{"compound": "orthorhombic PdIrGe₂", "space_group": "Pmc2₁", "method": "PET-OMAD-S (machine-learned potential)", "mean atomic volume [Å³ per atom]": 15.6}
{"compound": "orthorhombic Mn₂Li₄O₅", "space_group": "Fddd", "method": "PBE+U", "mean atomic volume [Å³ per atom]": 10.1}
{"compound": "orthorhombic W₃Nb₂", "space_group": "Fmmm", "system": "ε_biax = -3% in the (001) plane", "method": "AM05", "mean atomic volume [Å³ per atom]": 15.8}
{"compound": "rhombohedral W₂TaN₃", "space_group": "R32", "method": "rSCAN", "mean atomic volume [Å³ per atom]": 10.3}
{"compound": "orthorhombic Pd₃CoSi₈", "space_group": "Cmmm", "method": "GGA-PBEsol", "mean atomic volume [Å³ per atom]": 14.9}
{"compound": "L21 FeCo₂Ge", "method": "GGA-PBE", "mean atomic volume [Å³ per atom]": 11.8}
{"compound": "orthorhombic Ti₅HfSi₆", "space_group": "Pmmm", "system": "20 GPa", "method": "PET-MAD-S 1.6 (machine-learned potential)", "mean atomic volume [Å³ per atom]": 13.1}
{"compound": "cubic Al₂ScLaO₆", "space_group": "Fm3̄m", "method": "SevenNet-l3i5 (machine-learned potential)", "mean atomic volume [Å³ per atom]": 10.4}
{"compound": "trigonal MoNbN₂", "space_group": "P3m1", "method": "SevenNet-l3i5 (machine-learned potential)", "mean atomic volume [Å³ per atom]": 10.7}
{"compound": "hexagonal MoTiSe₂Te₂", "space_group": "P6̄m2", "system": "ε_biax = +1.6% in the (0001) plane", "method": "PBE+D3(BJ)", "mean atomic volume [Å³ per atom]": 22.9}
{"compound": "tetragonal Cu₂OSe", "space_group": "P4̄m2", "system": "ε_biax = -0.8% in the (001) plane", "method": "PET-OMat-S (machine-learned potential)", "mean atomic volume [Å³ per atom]": 15.2}
{"compound": "Ta5NbC2N4", "space_group": "Cm", "method": "PET-OMat-S (machine-learned potential)", "mean atomic volume [Å³ per atom]": 11.8}
{"compound": "NbMoCo6", "space_group": "P-6m2", "method": "PET-OMat-S (machine-learned potential)", "mean atomic volume [Å³ per atom]": 11.8}
{"compound": "orthorhombic Nb₃SnGe₄", "space_group": "Pmm2", "method": "GGA-PBE", "mean atomic volume [Å³ per atom]": 21.1}
{"compound": "V2AlO5", "space_group": "Cmcm", "method": "PBE+U", "mean atomic volume [Å³ per atom]": 11.0}
{"compound": "Ga2CO", "space_group": "P-6m2", "method": "GGA-PBEsol", "mean atomic volume [Å³ per atom]": 11.6}
{"compound": "A15 Mo3Al", "space_group": "Pm-3n", "system": "-2.4% biaxial strain in the (001) plane", "method": "r²SCAN", "mean atomic volume [Å³ per atom]": 14.6}
{"compound": "hexagonal ordered Hf₀.₅Zr₀.₅N", "space_group": "P6̄m2", "method": "MACE-MPA-0 (machine-learned potential)", "mean atomic volume [Å³ per atom]": 12.0}
{"compound": "tetragonal HgNa₂O₂", "space_group": "I4/mmm", "system": "ε_biax = +0.8% in the (001) plane", "method": "PET-OMat-S (machine-learned potential)", "mean atomic volume [Å³ per atom]": 16.4, "experimental value": "unstrained HgNa2O2 (I4/mmm): volume = 15.58 Å³/atom (diffraction)"}
{"compound": "cubic NbHf₃O₈", "space_group": "Pm3̄m", "system": "4.5 GPa", "method": "r²SCAN", "mean atomic volume [Å³ per atom]": 10.4}
{"compound": "SnSiO4", "space_group": "Cmmm", "system": "-1.6% uniaxial strain along [100]", "method": "rigid-ion Morse (force field)", "mean atomic volume [Å³ per atom]": 10.0}
{"compound": "tetragonal Al₂BiLaO₆", "space_group": "P4₂/mcm", "method": "PET-OMAD-S (machine-learned potential)", "mean atomic volume [Å³ per atom]": 10.8}
{"compound": "LaGaAs2", "space_group": "P3m1", "system": "at 4 GPa", "method": "PET-MAD-S 1.6 (machine-learned potential)", "mean atomic volume [Å³ per atom]": 28.5}
{"compound": "orthorhombic NbTaO₅", "space_group": "Pmc2₁", "system": "ε_biax = -1.5% in the (010) plane", "method": "r²SCAN", "mean atomic volume [Å³ per atom]": 16.8}